First-principles data

Te3MoO12 [Im-3m] by hybrid DFT (HSE06) → computed smallest direct gap 2.043 eV
Ba3ZrHf2O9 [P-3m1] by hybrid DFT (HSE06) → computed smallest direct gap 5.212 eV
ScInGa2O6 [R3], [1-100] axis strained by +2%, remaining dimensions unchanged by DFT (LDA) → computed smallest direct gap 2.683 eV
NaI [Fm-3m], +1.6% biaxial strain in the (110) plane by GW (G0W0 from LDA) → computed smallest direct gap 5.551 eV [measured: unstrained NaI (Fm-3m): optical gap = 5.6 eV (lowest absorption peak)]